Simulation summary

Calculations on HfNbAlC (P-3m1, #164) (ε_[0001] = +3%, uniaxial) with DFT (PBE) yield a near-Fermi-level density of states (DOS, window half-width ≈ 0.2 eV) of 0.351 states/eV per atom, a strain energy per atom of 9.763 meV atom⁻¹ and a uniaxial stress (+ tensile, − compressive) of 6.525 GPa.

With DFT (LDA), we obtain for zirconium(III) nitride (ZrN) (P6_3/mmc, #194) a near-Fermi-level density of states (DOS, window half-width ≈ 0.2 eV) of 0.377 states/eV per atom.

With DFT (PBEsol), we obtain for ω-zirconium a mean atomic volume of 22.2 A^3/atom. Experimentally, Zr (Im-3m) has a volume of 23.72 Å³/atom (diffraction).

Calculations on Ag2SeP (R-3m, #166) with DFT (PBEsol) yield a near-Fermi-level density of states (DOS, window half-width ≈ 0.2 eV) of 0.501 states/eV per atom and an average Fermi velocity of 7.242 10⁵ m/s.

With DFT (LDA), we obtain for Sc2Ge2Te5 (P-3m1, #164) (-0.8% (10-10) biaxial strain) a strain energy per atom of 0.956 meV atom⁻¹ and an avg. in-plane stress (+ = tension) of -0.717 GPa.

Calculations on a freestanding sheet of CdPb5O6 with PW91 yield a calculated band gap of 2.29 eV.

With DFT (PBE), we obtain for L12 FePt3 (remark: not the ground state) a magnetic moment of 1.09 Bohr magnetons per atom. When FePt3 (disordered fcc, Fm-3m) is measured, the saturation moment per atom is 1 μB (disordered by cold working, low temperature).

With DFT (PBE), we obtain for CsCl-type RuHf a mean atomic volume of 17.0 A^3/atom. Experiment gives RuHf (Pm-3m) a volume of 16.77 Å³/atom (diffraction).